DFT results

DFT (LDA) run on AgAlSiTe4 [I-4, No. 82] finished: mean electron effective mass = 0.49 m_e
DFT (r2SCAN) run on triclinic magnesium pyrovanadate, under biaxial strain of +3% in the (001) plane, other dimensions fixed (remark: doubtful) finished: mean electron effective mass = 4.34 m_e
MS-PBEl run on CoSn4 [P4/nbm, No. 125], +1% (001) biaxial strain (remark: doubtful) finished: density of states within about 0.2 eV of the Fermi level = 0.382 states/eV per atom
HSEsol run on MgAuSb [F-43m, No. 216], +2% (001) biaxial strain finished: density of states within about 0.2 eV of the Fermi level = 0.093 states/eV per atom, energy relative to the unstrained cell = 4.993 meV/atom, mean in-plane stress, positive in tension = 1.768 GPa
DFT (PBEsol) run on CoTi2S4 [C2/m, No. 12], pressurized to 4 GPa finished: volume = 14.3 Å³/atom
DFT (r2SCAN) run on Pu2Co [P-62m, No. 189] (remark: doubtful: it relaxed to a cell whose proportions differ from the given one's by over 8%) finished: density of states within about 0.2 eV of the Fermi level = 2.287 states/eV per atom, spin polarisation near the Fermi level = 67.68 %, largest spin moment on one atom = 4.933 μB
PET-OMat-S (machine-learned potential) run on CaV2Se4 [C2/m, No. 12] finished: volume = 23.1 Å³/atom
DFT (PBEsol) run on AlB6As7 [R3] finished: shear modulus (Hill average) = 101.5 GPa, Young's modulus (Hill average) = 239.7 GPa, elastic constant C11 = 269.4 GPa, elastic constant C12 = 55.84 GPa, elastic constant C13 = 46.54 GPa
DFT (PBEsol) run on Ba3As2Si2 [Immm, No. 71] finished: calculated band gap = 0.00 eV
DFT (r2SCAN) run on CoNiSi2 [Pmc21, No. 26] finished: lattice constant b = 5.775 Å, lattice constant c = 5.181 Å, density = 6.188 g/cm³, mean distance to the nearest neighbour = 2.259 Å, shortest distance from Si to its first shell of neighbours = 2.245 Å, longest distance from Si to its first shell of neighbours = 2.589 Å
DFT (PBEsol) run on Y2BiO2 [I4/mmm, No. 139] finished: density = 7.084 g/cm³, mean distance to the nearest neighbour = 2.471 Å, lattice constant a = 3.836 Å, lattice constant c = 13.34 Å, mean distance from the Y site to its 4 nearest neighbours = 2.209 Å; vs expt.: a = 3.874, c = 13.262 Å (ThCr2Si2 type, polycrystal, post-oxidized with Y2O3, excess O incorporated, powder XRD Rietveld)
hybrid DFT (HSE06) run on AgLaPt2Al2 [P-3m1, No. 164] (remark: without LO-TO splitting) finished: highest zone-center phonon frequency = 300 cm-1
PBEsol+D3(BJ) run on Mg7CdSi4 [P-43m] finished: calculated band gap = 0.00 eV
mBEEF run on Fe6PtPd [Fm-3m, No. 225], +1.5% strain applied along the [001] axis finished: volume = 12.8 Å³/atom
DSH run on Mg2PN3 [Cmce, No. 64] finished: calculated band gap = 5.17 eV; vs expt.: Mg2PN3 (Cmc21): optical gap 5.0 eV (at an unstated temperature, by diffuse reflectance spectroscopy)
DFT (r2SCAN) run on Ba4In4AsP3 [Pm, No. 6] finished: lattice constant a = 7.764 Å, lattice constant b = 5.042 Å, lattice constant c = 9.461 Å, density = 5.275 g/cm³, mean distance to the nearest neighbour = 2.829 Å, β of the conventional cell = 90.45 °
SOGGA11 run on Mg3Sn3Se2Te4 [C2/m, No. 12] finished: volume = 26.8 Å³/atom
DFT (r2SCAN) run on CeCo3B2 [P6/mmm, No. 191], +3% (0001) biaxial strain finished: lattice constant a = 5.171 Å, lattice constant c = 2.878 Å, density = 8.434 g/cm³, mean distance to the nearest neighbour = 2.208 Å, shortest distance from B to its first shell of neighbours = 2.073 Å, longest distance from B to its first shell of neighbours = 2.073 Å; vs expt.: unstrained CeCo3B2 (P6/mmm): a = 5.057 Å (298 K)
DFT (PBEsol) run on Mn2FeAl3 [P4/mmm, No. 123], +1% (001) biaxial strain finished: strain normal to the (001) plane = -1.171 %
MS2 run on IrAl [P213, No. 198] (remark: doubtful: it includes the strain energy of another functional's geometry) finished: formation energy = -0.78 eV/atom; vs expt.: IrAl (Pm-3m): formation enthalpy -185 kJ/mol (give or take 0.018, by direct synthesis calorimetry)
BEEF-vdW run on Mo5Pt4Mn [P4/mmm] (remark: doubtful) finished: density of states within about 0.2 eV of the Fermi level = 0.872 states/eV per atom
DFT (PBEsol) run on Rb2UF6 [P-62m] finished: lowest optical phonon at the zone centre (negative if imaginary) = 49.28 cm⁻¹
DFT (LDA) run on ZrAg3S4 [P-43m, No. 215] finished: volume = 25.3 Å³/atom
DFT (PBEsol) run on Ti2MoCo6Ni3 [R3m, No. 160] finished: lowest optical phonon at the zone centre (negative if imaginary) = 143.0 cm⁻¹